Simulation summary

formula  space group  system  measured  theory  remark  result
CsCl-type PbLi  -  ε = -3.6% along [110], all other strain components zero  -  GGA-PBEsol  -  density of states within about 0.2 eV of the Fermi energy 0.334 states/eV per atom; average Fermi velocity 13.94 10⁵ m/s; ΔE vs. the undeformed cell 6.484 meV atom⁻¹; uniaxial normal stress (compression negative) -2.582 GPa
rhombohedral MnLiO2  R3m  -  -  GGA-PBE  not the ground state  total magnetic moment per atom 1.00 μB per atom
Y2Sc2InN5  R3m  -4.5% biaxial strain in the (11-20) plane  -  LDA  -  computed lowest direct bandgap 1.055 eV
CsCl-type AuLi  Pm-3m  -  -  r²SCAN  -  density of states within about 0.2 eV of the Fermi energy 0.220 states/eV per atom
B20 CoSi  P213  +1% biaxial strain in the (001) plane  -  GGA-PBE  -  ΔE vs. the undeformed cell 2.513 meV atom⁻¹; average in-plane normal stress (+ tensile, − compressive) 3.783 GPa
In2AlP2As  P3m1  -3% biaxial strain in the (0001) plane  -  LDA  -  direction-averaged hole mass m_h (harmonic mean) 0.161 m_0
monoclinic AlGaCu2O4  P2/m  using the Cu2InAlO4 cell parameters  unstrained CuAl0.5Ga0.5O2 (alloy, R-3m): band gap 2.84 eV (optical absorption)  WC  -  computed E_g 1.00 eV
rhombohedral CrMo2N3  R-3c  -  -  GGA-PBE  -  density of states within about 0.4 eV of the Fermi energy 0.633 states/eV per atom
monoclinic WTa3C4  C2/c  -  -  TPSS  -  density of states within about 0.4 eV of the Fermi energy 0.313 states/eV per atom
Ti7V  P-6m2  -  -  r²SCAN  -  density of states within about 0.2 eV of the Fermi energy 1.109 states/eV per atom
InAlPAs  Pmm2  -0.5% uniaxial strain along [001]  -  PET-OMAD-S (machine-learned potential)  -  ΔE vs. the undeformed cell 0.114 meV atom⁻¹; uniaxial normal stress (compression negative) -0.292 GPa
hexagonal diamond Si  -  -  Si (Fd-3m): shear modulus 65.97 GPa (298 K, quasi-isotropic), Young's modulus 179 GPa, Vickers hardness 12 GPa, longitudinal speed of sound 8.43 km/s (approximate, anisotropic); Si (diamond cubic, Fd-3m): Poisson's ratio 0.28 (300 K, (100) orientation)  PET-MAD-S 1.6 (machine-learned potential)  -  G_Hill 55.51 GPa; E_VRH 137.4 GPa; energy relative to the diamond cubic phase 15.99 meV atom⁻¹; Poisson's ratio (Hill) 0.237; Vickers hardness (empirical model) 8.382 GPa; aggregate compressional wave velocity V_P 8.359 km/s
cubic SrF2  -  (001) biaxial strain, ε = +1.5%  -  GW (G₀W₀@PBE)  -  computed lowest direct bandgap 9.894 eV
tetragonal YInCs2BrCl5  I4mm  -  -  GGA-PBE  -  mean atomic volume 38.7 A^3/atom
orthorhombic GaAlAs2  Ima2  -  -  GFN1-xTB (tight binding)  -  mean atomic volume 22.8 A^3/atom
rhombohedral Mn3CrGe4  R3  -3.6% uniaxial deformation along [0001]  -  GGA-PBEsol  -  computed E_g 0.00 eV
trigonal NbSSe  P-3m1  P-3m1 chemical order, 15% hetero-pairs  -  GGA-PBE  doubtful  density of states within about 0.4 eV of the Fermi energy 0.694 states/eV per atom
FeOCl-type ZrNI  -  -  -  rVV10  -  direction-averaged hole mass m_h (harmonic mean) 0.380 m_0
cubic VSi3  Pm-3n  -  -  GGA-PBEsol  -  total magnetic moment per atom 0.30 μB per atom
GaInSe2  -  two-dimensional crystal  -  LDA  doubtful  electron affinity 4.25 eV
trigonal Zn2MgO3  P3m1  -  Zn2MgO3 (alloy, P63mc): band gap 3.99 eV (film, optical transmission)  HSE06@PBE  -  computed E_g 3.00 eV
orthorhombic FeCo  Imma  -  FeCo (Pm-3m): volume 11.66 Å³/atom (diffraction)  EAM (force field)  -  mean atomic volume 11.4 A^3/atom
ScCu2InO4  P-3m1  -1% biaxial strain in the (0001) plane  -  LDA  -  mean atomic volume 12.6 A^3/atom
orthorhombic CaCl2  Pnnm  -  volume 28.09 Å³/atom (diffraction)  PET-OMAD-S (machine-learned potential)  -  mean atomic volume 27.7 A^3/atom
CdAl2SnO6  P-3m1  on the lattice of ZnAl2SnO6  -  PBE+D3(BJ)  -  average nearest-neighbor distance 1.905 Å; average distance from the Cd site to its 6 nearest neighbors 2.261 Å
tetragonal InScN2  P4/mmm  -1% uniaxial deformation along [110]  -  LDA  -  lowest optical-branch frequency at the BZ center (negative for an imaginary mode) 145.8 cm-1
double perovskite WCoBa2O6  -  (001) biaxial strain, ε = -1.5%  unstrained WCoBa2O6 (Fm-3m): saturation moment per atom 0.21 μB (in a saturating field, 1.6 K, pulsed-field magnetization)  GGA-PBEsol  -  total magnetic moment per atom 0.30 μB per atom
monoclinic InSc4Y3N8  Pm  under 1.5 GPa  -  MACE-MPA-0 (machine-learned potential)  -  mean atomic volume 12.8 A^3/atom
SiPN3  Amm2  -  -  r²SCAN  -  mean atomic volume 10.8 A^3/atom
rhombohedral In5As2Sb3  R3m  -  -  PET-OMAD-S (machine-learned potential)  -  G_Hill 20.90 GPa; E_VRH 54.44 GPa; elastic modulus C11 77.72 GPa; elastic modulus C12 30.77 GPa; elastic modulus C13 28.48 GPa; elastic modulus C33 81.82 GPa
monoclinic Zn4Cd3MgO8  Pm  -  -  GGA-PBEsol  -  computed E_g 0.29 eV
monoclinic Hf3ZrO8  P2/m  -  -  LDA  -  ρ 8.565 g/cc; average nearest-neighbor distance 2.062 Å; lattice constant a 4.787 Å; lattice parameter b 3.192 Å; c 9.576 Å; conventional unit cell angle β 90.06 °